Pt2SiGe3 (Pn-3m) by r2SCAN meta-GGA → volume 17.6 Å³ per atom
MoRuIrO6 (P3m1), -0.5% biaxial strain in the (0001) plane by PET-OMat-S (machine-learned potential) → volume 9.9 Å³ per atom
Pt5ZnSe (P4/mmm) by SevenNet-l3i5 (machine-learned potential) → volume 16.3 Å³ per atom
BaSr₂SnO (P4/mmm) by DFT (PBEsol) → volume 28.2 Å³ per atom
Zn₂Hg₂SSeTe₂ (Fmm2) by PBE0 → volume 28.0 Å³ per atom
F (I4/m) by HSE06+D3 (remark: doubtful: two programs disagree under rVV10) → volume 17.6 Å³ per atom
Mg₂AgInSe₄ (I-42m), (100)-plane biaxial strain: -0.75% by DFT (PBEsol) → volume 26.6 Å³ per atom
inverse perovskite Ti₃InN, (001)-plane biaxial strain: +2% by DFT-LDA → volume 14.1 Å³ per atom
PtPb₂ (Fm-3m) by SCAN → volume 25.0 Å³ per atom
AgCu₂Al (P-6m2) by mBEEF → volume 13.8 Å³ per atom
In₄NSb₂As (Pm) by GAM → volume 30.1 Å³ per atom
MgGa₂SnN₄ (I-42m) by PET-OMAD-S (machine-learned potential) → volume 12.6 Å³ per atom
LaAg₂Al₂ (I4/mmm) by r2SCAN meta-GGA → volume 21.5 Å³ per atom
BeCd4Se3Te2 (Imm2) by HSE06 hybrid DFT → volume 28.7 Å³ per atom
In (I4/mmm) by r2SCAN+SOC → volume 26.2 Å³ per atom [measured: volume 26.14 Å³/atom (diffraction)]
Hf₅AlC₂ (P-6m2) by DFT (PBEsol) → volume 16.8 Å³ per atom
Ta₃C₂ (R-3m) by r2SCAN+rVV10 → volume 12.7 Å³ per atom
Hg₂Sn₂As₃Sb (C2) by HSE06 hybrid DFT → volume 29.9 Å³ per atom
RhAuCuZn (Pmmm) by SevenNet-l3i5 (machine-learned potential) → volume 14.6 Å³ per atom
Ti₂MoAl (Ama2) by r2SCAN meta-GGA → volume 16.0 Å³ per atom
InGaSe2 (P3m1), at 0.5 GPa by PBEsol+D3(BJ) → volume 24.7 Å³ per atom
ZnHgTi₂O₆ (R3), under uniaxial strain of +1.2% in the [0001] direction by SCAN+rVV10 → volume 11.2 Å³ per atom
KLi2Bi (R-3m) by DFT (PBEsol) → volume 28.6 Å³ per atom
SnZr₃STe₇ (P3m1) by rev-vdW-DF2 → volume 30.8 Å³ per atom
Sr2Al3GaS4Se4 (Pm) by PET-OMat-S (machine-learned potential) → volume 26.0 Å³ per atom
TiMoSeTe₃ (P3m1) by rVV10 → volume 26.0 Å³ per atom
ZnGa₂GeN₄ (I-42m), (001)-plane biaxial strain: +4.5% by DFT (PBEsol) → volume 11.7 Å³ per atom
LiNbO3-type ZnSnO3 (R3c) by MACE-MPA-0 (machine-learned potential) → volume 11.7 Å³ per atom
CaMgGa₃ (I-4m2) by r2SCAN meta-GGA → volume 20.6 Å³ per atom
Hg₃Zn₄Se₇ (R3) by HSE06 hybrid DFT → volume 25.6 Å³ per atom
Ba4NiPt (P2/m) by SevenNet-0 (machine-learned potential) → volume 48.0 Å³ per atom
delafossite CoPdO₂ (R-3m) by vdW-DF3-opt1 → volume 10.1 Å³ per atom